PET-OMat-S (machine-learned potential) run on rhombohedral F6 Fe1 Mn1 in R-3, #148 (remark: not the ground state) finished: lowest optical-branch frequency at the BZ center (negative for an imaginary mode) = -595.1 cm^-1
DD-r²SCANH run on orthorhombic K1 O6 Sc1 Zr2 in Imm2, #44 finished: calculated lowest direct bandgap = 6.337 eV
MS2 run on CsRbCaCl4 in I4mm finished: calculated band gap E_g = 5.65 eV
rev-vdW-DF2 run on orthorhombic Al1 Au1 Cu1 in Ama2, #40 finished: electronic density of states near the Fermi level (within about 0.2 eV) = 0.269 states/eV per atom
PET-OMat-S+D3(BJ) (machine-learned potential) run on monoclinic As3 S2 Sb1 Se4 in Cm, #8 finished: ΔE_f = -0.18 eV atom⁻¹
PBEsol run on orthorhombic Pb3 S2 Se2 Zn1 in Pmm2, #25 (remark: without LO-TO splitting) finished: highest-frequency Γ mode without LO–TO splitting = 236 cm^-1
LDA run on tetragonal Bi1 O2 Sc2 in I4/mmm, #139 finished: electronic density of states near the Fermi level (within about 0.2 eV) = 0.116 states/eV per atom
HSE06 run on orthorhombic Al2 B3 N5 in Imm2, #44 finished: calculated band gap E_g = 4.48 eV
LDA run on tetragonal Ga2 La1 Sc1 in P4/mmm, #123 finished: lowest optical-branch frequency at the BZ center (negative for an imaginary mode) = 89.97 cm^-1
AM05 run on tetragonal Ag1 Au3 Ni2 in P4/mmm, #123 (remark: doubtful: it includes the strain energy of another functional's geometry) finished: ΔE_f = 0.06 eV atom⁻¹
SCAN run on orthorhombic As1 Cd1 Sb1 Sr2 in Cmc21, #36, +1.5% biaxial strain in the (010) plane finished: calculated band gap E_g = 0.55 eV
HSE06 run on CsO4Br in F-43m finished: mean atomic volume = 23.7 Å³/atom; vs observed: CsO4Br (I41/amd): volume 20.42 Å³/atom (diffraction)